Simulation summary

Within r²SCAN, rhombohedral LaYAl2O6 in R32 is found to have a lowest zone-center optical phonon frequency (negative if imaginary) of -82.57 cm-1, a mean high-frequency relative permittivity of 4.163, a long-wavelength refractive index n∞ averaged over polarisation directions of 2.040 and a signed birefringence (nε − nω) of -0.033.

Within PET-MAD-S 1.6 (machine-learned potential), GaAlN2 in P3m1 (-2% uniaxial strain along [1-100]) is found to have a volume of 11 Å³ per atom.

Within GGA-PBE, half-Heusler MnNiSb is found to have a lowest zone-center optical phonon frequency (negative if imaginary) of 174.8 cm-1.

tetragonal GeSi3 in P-4m2 (-4.5% biaxial strain in the (001) plane) was studied in GGA-PBEsol, where its a equals 3.713 Å, its c-axis length equals 5.693 Å, its ρ_calc equals 3.318 g cm⁻³, its mean distance to the closest neighbouring atom equals 2.330 Å, its min. Si–1NN distance equals 2.320 Å and its longest Si–X distance (X = first-shell neighbor) equals 2.359 Å.

tetragonal SnSiGe2 in P-4m2 was studied in SCAN (remark: doubtful: it includes the strain energy of another functional's geometry), where its enthalpy of formation equals 0.1 eV per atom.

zinc-blende SnC in F-43m was studied in HSE06@PBE, where its calculated Eg equals 1.3 eV.

Within rev-vdW-DF2, Ta3AlC2 MAX phase (+2% uniaxial strain along [0001], other dimensions held) is found to have a calculated Eg of 0.0 eV.

Within MACE-MPA-0 (machine-learned potential), tetragonal In3GaTe4 in I422 is found to have a volume of 33 Å³ per atom.

Within r²SCAN, monoclinic GaAl2BAs4 in Cm is found to have a volume of 20 Å³ per atom.

Within GGA-PBE, tetragonal ZrMn9In2 in P4/mbm is found to have an a of 8.326 Å and a c-axis length of 4.937 Å.

Within HSE06@PBE, monoclinic SnSi3O8 in C2/m (-1% uniaxial strain along [010]) is found to have a calculated Eg of 5.2 eV.

orthorhombic CoPtCu2 in Cmmm was studied in GGA-PBE, where its volume equals 13 Å³ per atom.

Cs2PbSnBr6 in Fm-3m was studied in revTPSS, where its calculated minimum direct energy gap equals 1.140 eV.

Ca2HfSnO6 in P4/mmm was studied in rSCAN, where its conduction-band effective mass equals 0.34 m0.

rhombohedral Zn5STe4 in R3m was studied in SevenNet-l3i5 (machine-learned potential), where its lowest zone-center optical phonon frequency (negative if imaginary) equals 29.69 cm-1.

Within HSE06, wurtzite aluminum arsenide is found to have a calculated minimum direct energy gap of 2.431 eV. In the lab, AlAs (zincblende, F-43m) shows a smallest direct gap of 3.02 eV (300 K, earlier measurement quoted from literature).

Within GGA-PBE, tetragonal MnFe2CoNi8 in P4/mmm (-4.5% uniaxial strain along [001]) is found to have an a of 3.608 Å, a c-axis length of 10.21 Å, a ρ_calc of 8.679 g cm⁻³, a mean distance to the closest neighbouring atom of 2.469 Å, a min. Fe–1NN distance of 2.462 Å and a longest Fe–X distance (X = first-shell neighbor) of 2.552 Å.

Within GGA-PBEsol, tetragonal NiSe (nickel selenide) in P4_2/mmc (+3% uniaxial strain along [001], other dimensions held) is found to have a lowest zone-center optical phonon frequency (negative if imaginary) of 123.7 cm-1.

Within GGA-PBEsol, β-lithium aluminide in Fd-3m is found to have an average DOS within approximately ±0.2 eV of the Fermi level of 0.178 states/eV per atom and a mean Fermi velocity ⟨vF⟩ of 5.497 10⁵ m/s.

trigonal InGaPSb in P3m1 (+1% biaxial strain in the (0001) plane) was studied in PET-OMat-S (machine-learned potential), where its elastic strain energy equals 1.974 meV per atom and its mean biaxial stress (tension positive) equals 1.110 GPa.

trigonal Pb3Hf2SnO9 in P3m1 was studied in MACE-MPA-0 (machine-learned potential), where its volume equals 15 Å³ per atom.

Within GGA-PBE, Ca2AsI in R-3m is found to have a volume of 32 Å³ per atom. Measurements on it find a volume of 31.10 Å³/atom (diffraction).

Within rigid-ion Morse (force field), monoclinic MgCoO2 in Cm is found to have a volume of 12 Å³ per atom.

tetragonal Cd2SeS in P-4m2 was studied in r²SCAN+rVV10, where its c33 equals 68.77 GPa, its c44 equals 22.55 GPa, its Poisson's ratio (Voigt–Reuss–Hill average) equals 0.380, its aggregate compressional wave velocity VP equals 3.887 km s⁻¹, its polycrystalline transverse sound velocity equals 1.710 km s⁻¹ and its elastic Debye temperature θD equals 192.0 K.

K2AgNbS4 in Fddd was studied in GGA-PBE, where its hole effective mass (harmonic mean over directions) equals 1.523 m0.

orthorhombic ZrNbIr2 in Amm2 was studied in PET-OMat-S (machine-learned potential), where its shear modulus (VRH average) equals 74.14 GPa, its aggregate Young's modulus Y (VRH) equals 198.9 GPa, its Poisson's ratio (Voigt–Reuss–Hill average) equals 0.341, its aggregate compressional wave velocity VP equals 4.781 km s⁻¹, its polycrystalline transverse sound velocity equals 2.346 km s⁻¹ and its elastic Debye temperature θD equals 302.0 K.

Within GGA-PBEsol, a two-dimensional structure of NiV2O6 (nickel metavanadate) (+1% biaxial strain in its plane) is found to have a net magnetic moment μ of 0.2 μB/atom.

Within GGA-PBEsol, orthorhombic Re3Ga in Cmcm is found to have a volume of 15 Å³ per atom.

Within r²SCAN, a two-dimensional structure of MoSSe (+2% biaxial strain in its plane) is found to have a hole effective mass (harmonic mean over directions) of 2.058 m0, an elastic strain energy of 11.80 meV per atom and an average in-plane stress σ2D (+ tensile, − compressive) of 2.975 N/m.

epsilon-iron was studied in RPBE, where its volume equals 10 Å³ per atom. When Fe (Im-3m) is measured, the volume is 11.78 Å³/atom (298 K, diffraction).

Within PET-OMat-S+D3(BJ) (machine-learned potential), cubic Cs2PbGeCl6 in Fm-3m is found to have an enthalpy of formation of -1.7 eV per atom.

cubic lithium bismuthide (-0.75% uniaxial strain along [111]) was studied in PBE+D3(BJ) (remark: without LO-TO splitting), where its highest phonon wavenumber at q = 0 (without LO–TO splitting) equals 371 cm-1.